Calculated properties

crystal  space group  case  functional  remark  result  lab value
La2O3  P6/mmm  substitutional N on the O site, 1 out of 18  PW91  -  net spin magnetization integrated over the cell 1 μB; maximum local spin moment 0.879 μB  -
(100) MgCuO2 surface  Pmn21  5.0 Å thick film  DFT-PBE  -  work function 4.75 eV  -
hcp Al  P63/mmc  substitutional Cd atom, 1 out of 48  DFT-r2SCAN  -  a-axis lattice constant 2.818 angstrom; unit cell dimension c 4.680 angstrom; ⟨d⟩ from the doped site to its 12 NNs 2.883 angstrom; per-atom volume change ΔV/V0 0.927 %  -
BaH2  Pnma  -  DFT-PBEsol  -  formation energy from the elements -0.56 eV atom⁻¹  formation enthalpy = -172 kJ/mol (α, PbCl2 type, 298 K)
(010) GeSi2N4 surface  P21/m  4.4 Å thick film  DFT-PBEsol  -  theoretical energy band gap 0.72 eV  -
(001) ordered Hf0.5Zr0.5O2 surface  P21/c  10.8 Å thick film  DFT-PBEsol  doubtful: it includes the strain energy of another functional's geometry  γ_surf 1.42 J m⁻²  -
(111) L12-ordered Fe3Pt surface  -  8.5 Å thick film  WC  doubtful: it includes the strain energy of another functional's geometry  γ_surf 2.23 J m⁻²  -
LiAg2  P2/m  neutral Ag vacancy defect (next to 10 Ag and 2 Li), supercell size: 24 atoms  DFT-r2SCAN  -  mean density of states in a window of roughly ±0.4 eV centred on EF 0.264 states/eV per atom  -
(11-20) CoCu surface  P-6m2  7.4 Å thick film  DFT-PBEsol  -  γ_surf 2.34 J m⁻²  -
FeB-type YPt  Pnma  (010) surface, 9.0 Å film  r²SCAN+rVV10  -  work function 3.64 eV  -
rock-salt CsCl  -  -  PET-OMAD-S (machine-learned potential)  -  formation energy from the elements -2.01 eV atom⁻¹  CsCl (Pm-3m): formation enthalpy = -442.31 kJ/mol (single crystal, 298.15 K)
(010) Ta2O5 surface  Cmmm  19.4 Å thick film  DFT-r2SCAN  doubtful: it includes the strain energy of another functional's geometry  γ_surf 0.75 J m⁻²  -
AgSbO3  Fd-3m  substitutional Zn on the Ag site, 1 out of 8  LDA+U  -  theoretical occupied-unoccupied gap 0.000 eV  -
Zr2RuPtNi2Si4  C222  -  MACE-MPA-0 (machine-learned potential)  -  formation energy from the elements -0.83 eV atom⁻¹  -
(110) ZrGeTe4 surface  Cmc21  3.8 Å thick film  DFT-PBE  -  γ_surf 0.31 J m⁻²  -
Li3Sb  P63/mmc  (11-20) surface, 11.4 Å film  DFT (LDA)  -  conduction band minimum below the vacuum level 3.73 eV  Li3Sb (hexagonal, P63/mmc): electron affinity = 2.9 eV (n-type photocathode)
ordered MgSn0.5Ge0.5O3  R3  substitutional Sb on the Mg site (site 2 of 2), 1 out of 8  DFT-PBEsol  -  a-axis lattice constant 5.218 angstrom; unit cell dimension c 14.04 angstrom; ⟨d⟩ from the doped site to its 6 NNs 2.285 angstrom; per-atom volume change ΔV/V0 4.709 %  -
ordered Pt5CdAs0.5P0.5  I4/mmm  -  PET-OMat-S (machine-learned potential)  -  average volume per atom 16.4 A^3/atom  -
Pr2TiAlO6  R-3  -  DFT (LDA)  -  net spin moment 0.50 μB/atom  -
Pt2Al3  P-3m1  neutral Al vacancy defect (6-fold site), aluminum-rich, 45 atoms/cell  r²SCAN+D3(BJ)  doubtful: it includes the strain energy of another functional's geometry  defect formation enthalpy ΔHf 2.61 eV  -
(11-20) ordered Hf0.5Zr0.5N surface  P-6m2  9.5 Å thick film  DFT-PBE  -  γ_surf 2.45 J m⁻²  -
(001) Hf2Au surface  I4/mmm  11.5 Å thick film  DFT-r2SCAN  -  mean density of states in a window of roughly ±0.2 eV centred on EF 1.370 states/eV per atom  -
(10-10) wurtzite ZnS surface  -  13.3 Å thick film  PET-OMAD-S (machine-learned potential)  -  γ_surf 0.46 J m⁻²  -
(100) Ga2NP surface  Pmn21  7.0 Å thick film  DFT-PBEsol  -  valence band maximum below the vacuum level 5.62 eV  -
Li2CoTiO4  C2/m  -  DFT-PBE  -  minimum distance between any two atoms 1.992 angstrom  -
(111) Ge surface  -  H-terminated 6.7 Å slab  DFT-HSE06  -  valence band maximum below the vacuum level 5.04 eV  -
CdI2-type HfSe2  -  ultrathin sheet, 4-layer stack  GLLB-SC  -  theoretical energy band gap 1.04 eV  bulk HfSe2 (P-3m1): band gap = 1.1 eV
TaW2MoN4  P3m1  (11-20) surface, 5.7 Å film  PET-MAD-S 1.6 (machine-learned potential)  -  γ_surf 2.40 J m⁻²  -
Ge2BiSbTe4Se  Cm  -  MACE-MPA-0 (machine-learned potential)  -  average volume per atom 32.3 A^3/atom  -
ordered Sc0.75Ga0.25N  R-3m  substitutional Hg on the Ga site, 1 out of 4  DFT (LDA)  doubtful: it includes the strain energy of another functional's geometry  substitution energy 4.49 eV  -
Si5C3Ge2  C2  (100) surface, 11.4 Å film  DFT-PBE  doubtful: the cells may differ in a second way, such as a distortion that only some of them made, so their differences needn't come from the stated change  theoretical energy band gap 0.32 eV  -
Sb2Se2Te  -  ultrathin sheet, biaxially strained in-plane by -1.6%  DFT (LDA)  doubtful  conduction band minimum below the vacuum level 4.66 eV  -